Sc3InGa2N6 (P3m1) was studied in DFT (PBEsol) (remark: without LO-TO splitting), where its highest phonon wavenumber at q = 0 (without LO–TO splitting) equals 654 cm^-1.

Within SevenNet-0+D3(BJ) (machine-learned potential), Hg2ZnTe3 (C2) (remark: doubtful: it relaxed to a cell whose proportions differ from the given one's by over 8%; without LO-TO splitting) is found to have a highest phonon wavenumber at q = 0 (without LO–TO splitting) of 173 cm^-1.

MoSSe (P-6m2) (+1% biaxial strain in the (0001) plane) was studied in MACE-MPA-0+D3(BJ) (machine-learned potential) (remark: without LO-TO splitting), where its highest phonon wavenumber at q = 0 (without LO–TO splitting) equals 462 cm^-1. When MoSSe (P3m1) is measured, the highest zone-centre phonon is 442 cm⁻¹ (film, 1 layer, 10 K, Raman).

Sn3Ge2 (P4/mbm) was studied in DFT (PBE) (remark: without LO-TO splitting), where its highest phonon wavenumber at q = 0 (without LO–TO splitting) equals 123 cm^-1.

Within PET-OMAD-S (machine-learned potential), NbAl2 (I4/mmm) (external pressure of 3 GPa) (remark: without LO-TO splitting) is found to have a highest phonon wavenumber at q = 0 (without LO–TO splitting) of 329 cm^-1.

Within SevenNet-0+D3(BJ) (machine-learned potential), BiVC2 (P63mc) (remark: doubtful: it relaxed to a cell whose proportions differ from the given one's by over 8%; without LO-TO splitting) is found to have a highest phonon wavenumber at q = 0 (without LO–TO splitting) of 818 cm^-1.

Al2NP (P3m1) (-1% biaxial strain in the (11-20) plane) was studied in PET-OMAD-S (machine-learned potential) (remark: without LO-TO splitting), where its highest phonon wavenumber at q = 0 (without LO–TO splitting) equals 656 cm^-1.

Within DFT (PBE), Ba2OTe (P3m1) (external pressure of 3 GPa) (remark: without LO-TO splitting) is found to have a highest phonon wavenumber at q = 0 (without LO–TO splitting) of 333 cm^-1.

Na2CdF2Cl2 (P4/mmm) was studied in PET-MAD-S 1.6+D3(BJ) (machine-learned potential) (remark: without LO-TO splitting), where its highest phonon wavenumber at q = 0 (without LO–TO splitting) equals 528 cm^-1.

Sc3AlGaN5 (Imm2) ((010) plane strained biaxially by +0.75%) was studied in r2SCAN meta-GGA (remark: without LO-TO splitting), where its highest phonon wavenumber at q = 0 (without LO–TO splitting) equals 685 cm^-1.

Within PBE+D3(BJ), InGaS2 (P6_3mc) (remark: without LO-TO splitting) is found to have a highest phonon wavenumber at q = 0 (without LO–TO splitting) of 329 cm^-1.

Ti3TaCo12 (R-3m) was studied in EAM (force field) (remark: without LO-TO splitting), where its highest phonon wavenumber at q = 0 (without LO–TO splitting) equals 342 cm^-1.

wurtzite indium(III) phosphide (P6_3mc) was studied in GFN1-xTB (tight binding) (remark: without LO-TO splitting), where its highest phonon wavenumber at q = 0 (without LO–TO splitting) equals 336 cm^-1. As measured, InP (zinc blende, F-43m) has a highest zone-centre phonon of 305 cm⁻¹ (single crystal, 300 K, Raman scattering).

Within GFN1-xTB (tight binding), W2Mo2S7Se (P3m1) (remark: without LO-TO splitting) is found to have a highest phonon wavenumber at q = 0 (without LO–TO splitting) of 448 cm^-1.

Ti4RhAl7 (Pmmm) was studied in PET-OMat-S (machine-learned potential) (remark: without LO-TO splitting), where its highest phonon wavenumber at q = 0 (without LO–TO splitting) equals 352 cm^-1.

Within PET-OMat-S (machine-learned potential), TaNbCN (P3m1) (remark: without LO-TO splitting) is found to have a highest phonon wavenumber at q = 0 (without LO–TO splitting) of 675 cm^-1.

La2S2Te (I4/mmm) (external pressure of 4 GPa) was studied in DFT (PBEsol) (remark: without LO-TO splitting), where its highest phonon wavenumber at q = 0 (without LO–TO splitting) equals 328 cm^-1.

aluminium thiophosphate (P-42c) ((001) plane strained biaxially by +1.6%) was studied in PBE+D3(BJ) (remark: without LO-TO splitting), where its highest phonon wavenumber at q = 0 (without LO–TO splitting) equals 575 cm^-1.

TiSn3O8 (I-42m) was studied in DFT (PBEsol) (remark: without LO-TO splitting), where its highest phonon wavenumber at q = 0 (without LO–TO splitting) equals 707 cm^-1.

CaB6 (Pm-3m) (on the lattice of LaB6) was studied in PET-MAD-S 1.6 (machine-learned potential) (remark: without LO-TO splitting), where its highest phonon wavenumber at q = 0 (without LO–TO splitting) equals 1123 cm^-1. Measurements on unstrained CaB6 (Pm-3m) find a highest zone-centre phonon of 1291 cm⁻¹ (13 K, Raman scattering).

Within PET-OMAD-S (machine-learned potential), GaAlN2 (P-6m2) (remark: without LO-TO splitting) is found to have a highest phonon wavenumber at q = 0 (without LO–TO splitting) of 662 cm^-1.

Sn4SSeTe2 (P2/m) was studied in MACE-MPA-0 (machine-learned potential) (remark: without LO-TO splitting), where its highest phonon wavenumber at q = 0 (without LO–TO splitting) equals 142 cm^-1.

Within DFT (PBEsol), In2GaAlSb4 (P3m1) (+2.4% (0001) biaxial strain, out-of-plane dimension fixed) (remark: without LO-TO splitting) is found to have a highest phonon wavenumber at q = 0 (without LO–TO splitting) of 293 cm^-1.

Within DFT (PBE), a sheet of HfSSe (remark: without LO-TO splitting) is found to have a highest phonon wavenumber at q = 0 (without LO–TO splitting) of 302 cm^-1.